Calculated properties

1. orthorhombic Ge6 Nb2 Ta1 [C222, #21]: PET-MAD-S 1.6 (machine-learned potential) volume per atom 16.1 Å3/atom
2. BN [P-6m2], sheet, 1 layer: optB88-vdW cleaving energy 0.42 J m⁻²
3. orthorhombic ordered Ge₀.₁₂₅Si₀.₈₇₅ [Cmm2, #35], (010) slab, 4.7 Å film with H-terminated surfaces: DFT-LDA electron affinity 4.19 eV
4. monoclinic ordered GaTe₀.₂₅Se₀.₂₅S₀.₅ [Cm, #8], two-dimensional structure, 1L: DFT-LDA electron band mass 0.18 m₀
5. monoclinic In2 Mg1 [C2/m, #12], neutral missing Mg atom, 27-atom supercell, In-rich conditions: r2SCAN+rVV10 (remark: doubtful: it includes the strain energy of another functional's geometry) E_f 0.47 eV
6. tetragonal Al1 N3 Sc2 [I4/mmm, #139], (001) slab, slab thickness = 19.6 Å: DFT (PBE) ionization potential 3.12 eV
7. D03 triiron silicide: PW91 electronic DOS in a window of about ±0.2 eV centered on the Fermi energy 0.763 states/eV per atom, average Fermi velocity 2.562 10⁵ m/s, degree of spin polarisation around EF -9.66 %, maximum spin magnetic moment on a single atom 2.540 μ_B; vs experimental value: ordered moment 1.35 μB (DO3 ordered, for Fe, polarized neutron diffraction)
8. B4N2PAs [P3m1], (11-20) surface, 7.4 Å film: DFT-LDA (remark: doubtful: the cells may differ in a second way, such as a distortion that only some of them made, so their differences needn't come from the stated change) electron affinity 4.22 eV
9. rock-salt hafnium nitride: AM05 electronic DOS in a window of about ±0.2 eV centered on the Fermi energy 0.300 states/eV per atom, average Fermi velocity 11.12 10⁵ m/s
10. orthorhombic Co4 Cu5 Ni3 [Pmm2, #25]: DFT-LDA electronic DOS in a window of about ±0.4 eV centered on the Fermi energy 1.072 states/eV per atom, degree of spin polarisation around EF -58.30 %, maximum spin magnetic moment on a single atom 1.681 μ_B
11. cubic Al2 Th1 [Fd3̄m, #227], Ge substituting for Al, 1 in every 16 substituted: DFT-LDA electronic DOS in a window of about ±0.4 eV centered on the Fermi energy 0.816 states/eV per atom
12. monoclinic Ni1 Pd1 Pt6 Si8 [Pm, #6]: r2SCAN meta-GGA electronic DOS in a window of about ±0.4 eV centered on the Fermi energy 0.250 states/eV per atom
13. TiO2-II [Pbcn], N substituting for O, 1 in 16: r2SCAN meta-GGA (remark: doubtful: it includes the strain energy of another functional's geometry) substitutional energy 5.03 eV
14. trigonal Al2 N1 P1 [P3m1, #156], O substituting for N, 1 in every 9 substituted: DFT (PBE) lattice constant a 3.525 Å, c lattice constant 5.738 Å, mean distance between the dopant and its 4 nearest neighbours 2.195 Å, volume change per atom 1.893 %
15. tetragonal Cd2 O1 S1 [P4̄m2, #115]: optB88-vdW (remark: doubtful: it includes the strain energy of another functional's geometry) mixing energy relative to CdO and CdS in the F4̄3m structure 53.42 meV per atom
16. chalcopyrite magnesium silicon arsenide [I4̄2d, #122], Ge substituting for As, 1 in every 16 substituted: MACE-MPA-0 (machine-learned potential) substitutional energy 1.01 eV